Simulation summary

## O (Cmme)
HSE06+D3 results
remark: doubtful: two programs disagree under rVV10
cell length b: 7.989 Å
unit cell dimension c: 4.251 Å
avg. NN distance r<sub>NN</sub>: 1.207 Å

## Mg2CdZnTe4 (P-4m2), at 3 GPa
DFT-r2SCAN results
ΔV/V: -6.207 %

## La<sub>2</sub>Y<sub>2</sub>O<sub>4</sub>TeSe (Amm2), -2% biaxial strain in the (001) plane
DFT-PBEsol results
cell volume per atom: 18.9 Å^3/atom

## LaCoSi<sub>2</sub> (Cmcm)
AM05+SOC results
calculated bandgap: 0.00 eV

## Zr<sub>3</sub>MoIn<sub>2</sub>C<sub>2</sub> (P3m1)
DFT-r2SCAN results
room-temperature resistivity: 44.8 micro-ohm cm

## Mg<sub>5</sub>ZnSe<sub>6</sub> (Cm)
DFT-PBEsol results
electron band mass: 0.17 mₑ

## PdGa<sub>5</sub> (P-62m)
DFT (LDA) results
cell volume per atom: 15.9 Å^3/atom
experimental value: PdGa5 (I4/mcm): volume 17.33 Å³/atom (diffraction)

## TiMo<sub>2</sub>TaSi<sub>4</sub> (Pmm2)
HISS results
θ<sub>D</sub> from elastic constants: 483.8 K

## RbNaIn2Si2 (P4mm)
HSE12s results
calculated bandgap: 0.00 eV

## Ag10InSn (C2/m), -3% biaxial strain in the (001) plane
DFT-r2SCAN results
unit cell dimension a: 8.240 Å
cell length b: 8.225 Å
unit cell dimension c: 6.676 Å
D<sub>calc</sub>: 10.13 g/cm3
avg. NN distance r<sub>NN</sub>: 2.901 Å
shortest center-to-vertex distance in the Sn coordination polyhedron: 2.911 Å

## Ta2HfW5 (P-4m2)
BEEF-vdW results
formation enthalpy: 0.00 eV atom⁻¹

## Mg<sub>2</sub>GaSn (I4/mmm)
DFT-PBEsol results
cell volume per atom: 21.0 Å^3/atom

## MgAgS2O6 (C2/m)
r2SCAN+D3(BJ) results
near-Fermi-level density of states (DOS, window half-width ≈ 0.4 eV): 0.250 states/eV per atom

## Ge<sub>2</sub>BiGaSe<sub>5</sub> (Cm)
DFT-HSE06 results
electron band mass: 0.43 mₑ

## huanzalaite (MgWO<sub>4</sub>), +2% biaxial strain in the (001) plane
PET-OMAD-S (machine-learned potential) results
cell volume per atom: 11.3 Å^3/atom
experimental value: unstrained MgWO4 (P2/c): volume 10.98 Å³/atom (diffraction)

## MgB2SiO6 (R-3)
PET-MAD-S 1.6 (machine-learned potential) results
single-crystal elastic constant C44: 78.33 GPa
VRH Poisson's ratio: 0.217
longitudinal acoustic velocity (polycrystalline average): 9.777 km/s
transverse sound velocity v<sub>t</sub> of the polycrystalline aggregate: 5.880 km/s
θ<sub>D</sub> from elastic constants: 960.0 K